Computed values

hexagonal InAl₃Se₄ (P6₃mc), under an applied pressure of 4.5 GPa by r2SCAN+D3(BJ) => lowest optical phonon at the zone centre (negative if imaginary) 19.99 cm⁻¹
B4PAs2Sb (Pmm2), +0.5% biaxial strain in the (100) plane by PET-OMat-S (machine-learned potential) => volume 15 Å³/atom
VSTe (P-6m2) by PBEsol+DMFT => largest lasting moment of a d shell in the paramagnet 0.756 μB, largest instantaneous moment of a d shell 2.008 μB, mass enhancement of the quasiparticles 1.598
R-Nb2O5 (C2/m), +3.6% shear strain between [010] and [001] by r2SCAN (remark: without LO-TO splitting) => highest zone-center phonon 826 cm-1 [experimental value: unstrained Nb2O5 (N, C2/m): highest zone-centre phonon 995 cm⁻¹ (298 K)]
orthorhombic TaCr₂N (Cmmm) by MACE-MPA-0 (machine-learned potential) => shear modulus (Hill average) 93.07 GPa, Young's modulus (Hill average) 241.6 GPa, Poisson's ratio (Hill average) 0.298, longitudinal speed of sound in a polycrystal 5.506 km/s, transverse speed of sound in a polycrystal 2.954 km/s, elastic Debye temperature 433.4 K
hexagonal NiVP₂ (P6₃/mmc) by HSE06 => lowest optical phonon at the zone centre (negative if imaginary) 134.9 cm⁻¹
tetragonal Ca₄PbO₅ (I4), in the Sr₄PbO₅ lattice by r2SCAN => lowest optical phonon at the zone centre (negative if imaginary) 22.05 cm⁻¹
trigonal BaLaAg₂Zn₂ (P-3m1) by PET-OMAD-S (machine-learned potential) => formation energy -0.3 eV/atom
tetragonal Ga₂NAs (P-4m2), in the Ga₂NP lattice by PBEsol => mean distance to the nearest neighbour 2.118 Å, mean distance from the As site to its 4 nearest neighbours 2.324 Å
K3TlIn2I6 (Cm) by DD-r2SCANH => calculated band gap 4.1 eV
BaCaMg (I4mm) by PBEsol => elastic constant C13 14.80 GPa, elastic constant C33 23.07 GPa, elastic constant C44 15.92 GPa, Poisson's ratio (Hill average) 0.250, longitudinal speed of sound in a polycrystal 3.312 km/s, transverse speed of sound in a polycrystal 1.912 km/s
PbCd2SeTe2 (Cm) by AM05 (remark: doubtful: it includes the strain energy of another functional's geometry) => formation energy -0.4 eV/atom
1T-VSe₂, +0.8% isotropic strain within the (0001) plane by HSE06+D3(BJ) => lowest optical phonon at the zone centre (negative if imaginary) 153.4 cm⁻¹
Zr3VC4 (Cmmm), on the lattice of Zr3TaC4 by HSE06 => density of states within about 0.2 eV of the Fermi level 0.244 states/eV per atom
rhombohedral CuInAl₃GaO₈ (R3m), -0.5% isotropic strain within the (0001) plane by HSE06 (remark: without LO-TO splitting) => highest zone-center phonon 793 cm-1
tetragonal HfFeNiSi₂ (I-4m2) by AM05 => volume 13 Å³/atom
tetragonal Al₄P₃As (P-4m2), +2% isotropic strain within the (001) plane by r2SCAN => strain normal to the (001) plane -1.989 %
NbO2 (R3m) by vdW-DF-cx => density of states within about 0.2 eV of the Fermi level 0.814 states/eV per atom, mean Fermi velocity 2.153 10⁵ m/s
LaRu2Si2N (I4/mmm) by r2SCAN+D3(BJ) => volume 16 Å³/atom
tetragonal LiZnSbO₄ (I-4) by PBEsol => static dielectric constant 7
tetragonal Zr₄Hf₃TiGe₄ (I-42m) by r2SCAN => density of states within about 0.4 eV of the Fermi level 0.681 states/eV per atom
rhombohedral Ag₂SiTeO₆ (R3) by r2SCAN => lowest optical phonon at the zone centre (negative if imaginary) 79.39 cm⁻¹
tetragonal GaPO₄ (I-4), ε_[110] = +0.5%, uniaxial by PBEsol+D3 => energy relative to the unstrained cell 0.028 meV/atom, uniaxial stress, positive in tension 0.126 GPa
rhombohedral B₅Bi₂As₂Sb (R3m), -1% isotropic strain within the (0001) plane by r2SCAN => lattice constant a 3.616 Å, lattice constant c 44.99 Å, density 7.271 g/cm³, mean distance to the nearest neighbour 2.160 Å, shortest distance from Sb to its first shell of neighbours 2.233 Å, longest distance from Sb to its first shell of neighbours 2.240 Å
trigonal TaWS₂Te₂ (P3m1) by LDA (remark: doubtful: it includes the strain energy of another functional's geometry) => formation energy -0.6 eV/atom
In2AlGa3As6 (P1) by SOGGA11 => formation energy -0.3 eV/atom
orthorhombic BaZrO₃ (Cmmm) by r2SCAN (remark: without LO-TO splitting) => highest zone-center phonon 678 cm-1 [experimental value: BaZrO3 (cubic perovskite, Pm-3m): highest zone-centre phonon 516 cm⁻¹ (single crystal, infrared reflectivity with Kramers-Kronig analysis)]
rhombohedral Si₄GeSn₃ (R3) by HSE06 (remark: doubtful: it includes the strain energy of another functional's geometry) => formation energy 0.3 eV/atom
trigonal BaSrCu₂Si₂ (P-3m1) by HISS => calculated band gap 0.0 eV
hexagonal LiCu₆Ge (P-6m2), in the PdCu₆Ge lattice by r2SCAN-L => density of states within about 0.2 eV of the Fermi level 0.289 states/eV per atom
rhombohedral MoRu₄Co (R3), -0.8% isotropic strain within the (0001) plane by PBEsol => calculated band gap 0.0 eV
rhombohedral Ga₃Al₂AsSb₄ (R3m) by SCAN => calculated band gap 0.0 eV